First-principles data

Within r²SCAN, Zr2VAl3 intermetallic (#166) (AFM, alternating (0001) planes) is found to have a net spin moment of 0.00 Bohr magnetons per atom.
Within PBEsol+SOC, FeCo2Sn intermetallic (#123) ((001) in-plane biaxial strain of +0.8%) is found to have a net spin moment of 1.32 Bohr magnetons per atom. Experiment gives FeCo2Sn (Fm-3m) a saturation moment per atom of 1.295 μB (film, 5 K, magnetometry).
ScBi3Ru2O9 (C2/m) (at 10 GPa) was studied in GGA-PBEsol, where its net spin moment equals 0.10 Bohr magnetons per atom.
CuInCr4Se8 (F-43m) (spins tetrahedral) was studied in GGA-PBEsol, where its net spin moment equals 0.00 Bohr magnetons per atom.
Within r²SCAN, CrNi6Si (P4/mmm) is found to have a net spin moment of 0.31 Bohr magnetons per atom.
NiGeF4 (#15) (pressurized to 3 GPa) was studied in DFT-LDA, where its net spin moment equals 0.33 Bohr magnetons per atom.
Co2NiIn intermetallic (#123) was studied in HSE, where its net spin moment equals 1.07 Bohr magnetons per atom.
Within r²SCAN, Hf2CoMg (F-43m) is found to have a net spin moment of 0.25 Bohr magnetons per atom.
Ru3Co2 intermetallic (#139) (uniaxial strain ∥ [001]: +2.4%) was studied in DFT-LDA (remark: doubtful), where its net spin moment equals 0.36 Bohr magnetons per atom.
Within HSE12s, LaFeO3 (R-3c) (spins up-up-down-down) is found to have a net spin moment of 0.00 Bohr magnetons per atom. In the lab, LaFeO3 (orthorhombic perovskite, Pnma) shows a saturation moment per atom of 0.0088 μB (single crystal, in a saturating field, weak ferromagnetic moment of canted antiferromagnet).
Co2CrGaO6 (R3) (-0.8% biaxial strain in the (0001) plane) was studied in WC, where its net spin moment equals 0.30 Bohr magnetons per atom.
Co2NiCu (P21/m) was studied in r²SCAN, where its net spin moment equals 1.06 Bohr magnetons per atom.